Simulation summary

[LDA] trigonal HfSnS₄ (space group P3̄m1): calculated minimum direct energy gap = 1.445 eV
[rMS-RPBEl] monoclinic ordered In₀.₅Al₀.₅GaO₃ (space group Cm): calculated minimum direct energy gap = 2.511 eV
[LDA] tetragonal Ba₃PtO₄ (space group I4/mmm), (001) biaxial strain, ε = -1%: calculated minimum direct energy gap = 1.629 eV
[DD-r2SCANH] orthorhombic ScSF (space group Pnma): calculated minimum direct energy gap = 3.755 eV
[CAM-B3LYP] trigonal Li₃YP₂ (space group P3̄m1): calculated minimum direct energy gap = 4.509 eV
[TASK] rhombohedral Ba₄MgTe₅ (space group R3̄m): calculated minimum direct energy gap = 3.295 eV
[M11] CuAu-ordered CuGaS2 (space group P-4m2), on the lattice of CuAlS2: calculated minimum direct energy gap = 6.733 eV; vs observed: unstrained CuGaS2 (I-42d): band gap 2.53 eV
[HSE06] orthorhombic ordered Mg₀.₅Cd₀.₅S₀.₅Se₀.₅ (space group Pmm2): calculated minimum direct energy gap = 2.635 eV
[HSE06] Ba2LuAgO4 (space group P4/mmm), on the lattice of Ba2ScAgO4: calculated minimum direct energy gap = 2.933 eV
[sX-LDA] zinc-blende cadmium telluride, shear strain of +0.75% between the [110] and [001] directions: calculated minimum direct energy gap = 1.160 eV; vs observed: unstrained CdTe (zinc blende, F-43m): band gap 1.5 eV
[HISS] monoclinic ordered CdSnP₁.₅Sb₀.₅ (space group C2), (010) biaxial strain, ε = +1.5%: calculated minimum direct energy gap = 1.108 eV, energy relative to the unstrained structure = 3.343 meV per atom, mean biaxial stress (tension positive) = 1.296 GPa
[mBEEF] rhombohedral ordered Mg₀.₅Zn₀.₅O (space group R3̄m), shear strain of +3.6% between the [0001] and [112̄0] directions: calculated minimum direct energy gap = 3.668 eV; vs observed: Mg0.5Zn0.5O (alloy, P63mc): band gap 4.5 eV (film)
[HSE06] tetragonal ordered ZnS₀.₂Se₀.₈ (space group I4̄): calculated minimum direct energy gap = 2.593 eV; vs observed: ZnS0.2Se0.8 (P63mc): band gap 2.84 eV (nanostructure, UV-vis absorption edge)
[WC] cubic cesium arsenide (Cs₃As) (space group Fm3̄m): calculated minimum direct energy gap = 1.106 eV
[HSE06] orthorhombic BaVN₃ (space group Cmcm), 8 GPa (remark: doubtful): calculated minimum direct energy gap = 0.430 eV
[r2SCAN+SOC] orthorhombic BeZn₄Se₃Te₂ (space group Imm2), uniaxial ε_[010] = -1.5%, ε_⊥ = 0: calculated minimum direct energy gap = 1.663 eV
[HSE06] vacancy-ordered double perovskite rubidium hexachlorotitanate: calculated minimum direct energy gap = 3.617 eV
[HSE06] rhombohedral bismuth sulfide (Bi₂S₃) (space group R3̄c): calculated minimum direct energy gap = 1.866 eV; vs observed: Bi2S3 (Pnma): smallest direct gap 1.7 eV (electrodeposited film)
[B3PW91] enargite-type copper thiophosphate, (010) biaxial strain, ε = -1%: calculated minimum direct energy gap = 2.751 eV
[PBEsol0] MgZn3O4 (space group P-4m2): calculated minimum direct energy gap = 3.536 eV; vs observed: Mg0.25Zn0.75O (alloy, wurtzite, P63mc): band gap 3.8 eV (film, 300 K, optical absorption)
[r2SCAN0] Rb2Ag2SeTe (space group P-6m2): calculated minimum direct energy gap = 1.660 eV
[LDA] trigonal HfZr₂SiC₄ (space group P3m1): calculated minimum direct energy gap = 0.874 eV
[PBEsol] orthorhombic KSrI₃ (space group Cmcm), 4 GPa: calculated minimum direct energy gap = 3.580 eV
[M08-HX] monoclinic KC₂N₂Br (space group C2/m): calculated minimum direct energy gap = 8.431 eV
[HSE06] orthorhombic ordered In₀.₆Al₀.₄P₀.₈Sb₀.₂ (space group Imm2), uniaxial [100] strain of +1.6%: calculated minimum direct energy gap = 1.403 eV, energy relative to the unstrained structure = 1.981 meV per atom, uniaxial tensile stress (negative in compression) = 1.572 GPa
[HISS] tetragonal NaIn₃P₂Te₂ (space group P4̄m2), biaxially strained by -3% in the (001) plane, cell otherwise fixed: calculated minimum direct energy gap = 1.806 eV, energy relative to the unstrained structure = 18.33 meV per atom, mean biaxial stress (tension positive) = -3.390 GPa
[WC] monoclinic ordered In₀.₅Al₀.₅S₀.₅Te₀.₅ (space group Pm), (001) biaxial strain, ε = -0.5%: calculated minimum direct energy gap = 1.317 eV
[SCAN] Zn2Cd3SSe4 (space group Imm2), +1.5% biaxial strain in the (001) plane, other dimensions held: calculated minimum direct energy gap = 1.149 eV
[PBEsol] tetragonal Ba₃BN₃ (space group P4/mmm): calculated minimum direct energy gap = 0.455 eV
[PBEsol] A-type yttrium oxide (space group P3̄m1), (0001) biaxial strain, ε = +2.4%: calculated minimum direct energy gap = 4.429 eV; vs observed: unstrained Y2O3 (bixbyite, Ia-3): band gap 5.5 eV
[DD-RSH-CAM] orthorhombic BaCu₂HfS₄ (space group I222), uniaxial [100] strain of -1.2%: calculated minimum direct energy gap = 3.195 eV
[HSE06] cubic LiYNiSi (space group F4̄3m): calculated minimum direct energy gap = 1.264 eV